Calculated properties

crystal, space group, system, theory, remark, result, measured
sphalerite-type cadmium(II) selenide, -, -, optB86b-vdW, -, incompressibility 49 GPa, "CdSe (wurtzite, P63mc): bulk modulus 53 GPa"
rhombohedral antimony(III) selenide, -, -, PBEsol+D3(BJ), -, volume 24.8 Å3/atom, Sb2Se3 (Pnma): volume 26.92 Å³/atom (diffraction)
orthorhombic TaNbC2, Ama2, -, r2SCAN, doubtful: it includes the strain energy of another functional's geometry, ΔE relative to the P-6m2 configuration 0.160 meV atom⁻¹, -
hexagonal AlN (aluminium nitride), P-6m2, -, HSE06, -, "calculated direct gap Eg,dir 2.862 eV", "AlN (F-43m): smallest direct gap 5.93 eV (film, spectroscopic ellipsometry)"
monoclinic Ge2N2O, Cc, -, PBEsol, -, volume 13.5 Å3/atom, Ge2N2O (Cmc21): volume 13.68 Å³/atom (diffraction)
rhombohedral HfZr4O10, R-3m, at p = 20 GPa, r2SCAN, -, volume change -6.480 %, -
rhombohedral InAl3O6, R3, (0001)-plane biaxial strain: -1%, PBEsol, -, energy difference ΔE with respect to the unstrained lattice 3.207 meV atom⁻¹; mean in-plane stress σ∥ (positive = tensile) -5.143 GPa, -
hexagonal NaAuTe, P6_3/mmc, +0.5% axial strain in the [0001] direction, vdW-DF, without LO-TO splitting, ω_max(Γ) 165 cm⁻¹, -
monoclinic CrFeB8, P2/m, +1.5% axial strain in the [100] direction, PBEsol, -, volume 7.2 Å3/atom, -
tetragonal CdZnTe2, P-4m2, (110)-plane biaxial strain: -2.4%, PBE+D3(BJ), -, conduction-band effective mass 0.08 m_e, -
NiAs-type molybdenum mononitride, P6_3/mmc, at p = 10 GPa, r2SCAN, -, electronic density of states near the Fermi level (within about 0.2 eV) 0.452 states/eV per atom; average band velocity magnitude at EF 7.180 10⁵ m/s, -
hexagonal K2Zn3N2Te, P6/mmm, -, LDA, -, conduction-band effective mass 0.19 m_e, -
rhombohedral Co2AgCu, R3m, "(0001) in-plane biaxial strain of +2%, no out-of-plane cell relaxation", SevenNet-0 (machine-learned potential), -, energy difference ΔE with respect to the unstrained lattice 10.73 meV atom⁻¹; mean in-plane stress σ∥ (positive = tensile) 6.165 GPa, -
CoBr2 (cobalt dibromide), -, "2D sheet, uniaxial strain of +0.8% parallel to the shortest primitive vector", optB88-vdW, -, work function φ 5.94 eV, -
trigonal Ga2AlP2Sb, P3m1, -, PBEsol, without LO-TO splitting, ω_max(Γ) 402 cm⁻¹, -
tetragonal Sr2TaSnO6, P4/mmm, -, MACE-MPA-0 (machine-learned potential), -, volume 13.9 Å3/atom, -
rhombohedral Ta5CN4, R-3m, at p = 4.5 GPa, PBEsol, -, volume change -1.271 %, -
orthorhombic HfSnSe4, Cmmm, -, PBE, -, volume 27.5 Å3/atom, -
monoclinic Ge3Si3N8, C2, (010)-plane biaxial strain: +1.5%, PBE, -, maximum distance from N to its first-shell neighbors 1.901 Å; lattice strain perpendicular to the (010) planes -1.578 %, -
orthorhombic TaTiW2, Pmmm, -, EAM (force field), -, volume 16.7 Å3/atom, -
rhombohedral Sr2Cl2BrI, R3m, (0001)-plane biaxial strain: +1.2%, PBEsol, -, volume 33.6 Å3/atom, -
tetragonal K2TaNbO6, P4/mmm, -, PBE, -, calculated bandgap 1.64 eV, KTa0.5Nb0.5O3 (alloy): band gap 3.6 eV
GeSi4C5, P3m1, -, PET-MAD-S 1.6 (machine-learned potential), -, volume 10.7 Å3/atom, -
monoclinic In2S3 (indium sulphide), Cc, -, r2SCAN+rVV10, -, calculated bandgap 2.06 eV, In2S3 (I41/amd): band gap 2.1 eV